Simulation summary

compound  symmetry  case  method  remark  result  experiment
ordered NiGe<sub>0.4</sub>Si<sub>0.6</sub>  P2/m, monoclinic  at 4.5 GPa  r2SCAN  -  volume 11.8 Å³/atom  -
PbZnSSe  Cm  -  PBEsol  -  volume 24.3 Å³/atom  -
HfIrSb  P4/nmm, tetragonal  -  r2SCAN  -  volume 22.1 Å³/atom  -
CaAgTeI  R-3m  -  B3PW91  -  theoretical smallest direct gap 3.152 eV  -
ordered Ga<sub>0.5</sub>Al<sub>0.5</sub>N  C2/m, monoclinic  -  r2SCAN  -  volume 11.7 Å³/atom  -
NaNbO<sub>3</sub> (sodium niobate)  P4mm, tetragonal  [001]–[110] shear strain: +5.4%  GLLB-SC  -  theoretical smallest direct gap 5.115 eV  unstrained NaNbO3 (Pbcm): smallest direct gap = 4.45 eV (295 K, spectroscopic ellipsometry)
ordered GaTa<sub>0.5</sub>Nb<sub>0.5</sub>O<sub>4</sub>  Cmmm, orthorhombic  at 6 GPa  PBEsol  -  elastic Debye temperature 563.4 K  -
Ag<sub>3</sub>InP<sub>2</sub>O<sub>8</sub>  C2/m, monoclinic  (001) in-plane biaxial strain of +1.5%  PBEsol  -  volume 12.7 Å³/atom  -
L12 Ni<sub>3</sub>Pt  -  -  PBEsol  -  density of states within about 0.2 eV of the Fermi level 1.627 states/eV per atom; spin polarisation near the Fermi level -64.59 %; shear modulus (Hill average) 102.5 GPa; Young's modulus (Hill average) 268.6 GPa; elastic constant C11 320.2 GPa; elastic constant C12 194.7 GPa  -
Ba<sub>2</sub>IrPdO<sub>6</sub>  Fm-3m, cubic  -  CHGNet 0.3.0 (machine-learned potential)  -  shear modulus (Hill average) 16.95 GPa; Young's modulus (Hill average) 48.24 GPa; elastic constant C11 115.4 GPa; elastic constant C12 99.00 GPa; elastic constant C44 27.45 GPa; Poisson's ratio (Hill average) 0.423  -
Ga2Al5N4Bi3  R3m  -  HSE06  -  theoretical band gap 0.00 eV  -
Sr<sub>2</sub>V<sub>2</sub>O<sub>5</sub>  Pmmm, orthorhombic  -  LDA  doubtful: it includes the strain energy of another functional's geometry  formation energy -3.07 eV/atom  -